Simulation summary

When BaS3 (P-421m) is measured, the optical gap is 2.6 eV (give or take 0.1, at room temperature, from a Tauc plot of transmittance, on a polycrystalline film). Within HSE06@PBE, barium trisulfide (BaS3) in P-421m (ε_biax = -3% in the (110) plane, all other strains zero) is found to have a theoretical lowest direct band-gap energy E_dir of 2.295 eV.

loellingite iron diarsenide was studied in HSE06, where its theoretical lowest direct band-gap energy E_dir equals 1.624 eV.

When Ga3P2Sb (alloy, F-43m) is measured, the band gap is 1.65 eV (film). Ga3P2Sb in I-4m2 (using the Ga3P2As cell parameters) was studied in r2SCAN+D3(BJ), where its theoretical lowest direct band-gap energy E_dir equals 0.851 eV.

Measurements on unstrained ZnSe0.5Te0.5 (alloy, F-43m) find a band gap of 2.3 eV. ordered ZnSe0.5Te0.5 in P-4m2 (+3% uniaxial strain parallel to [001]) was studied in r2SCAN+rVV10, where its theoretical lowest direct band-gap energy E_dir equals 1.394 eV.

In experiments on KO3Cl (P21/m), the band gap is 8.0 eV (reflection and photoemission yield spectra). KO3Cl phase II was studied in HSE06@PBE, where its theoretical lowest direct band-gap energy E_dir equals 6.762 eV.

Within revPBE+D3(BJ), spinel zinc indate in Fd-3m is found to have a theoretical lowest direct band-gap energy E_dir of 1.263 eV.

In experiments on unstrained InP (cubic (-43m), F-43m), the band gap is 1.35 eV. indium phosphide (InP) (-2% biaxial strain parallel to (110)) was studied in LDA (VWN), where its theoretical lowest direct band-gap energy E_dir equals 0.445 eV.

Measurements on KF (Fm-3m) find a band gap of 11.0 eV (NaCl structure, approximate value). carobbiite (potassium fluoride) was studied in GW (G0W0@PBE), where its theoretical lowest direct band-gap energy E_dir equals 9.871 eV.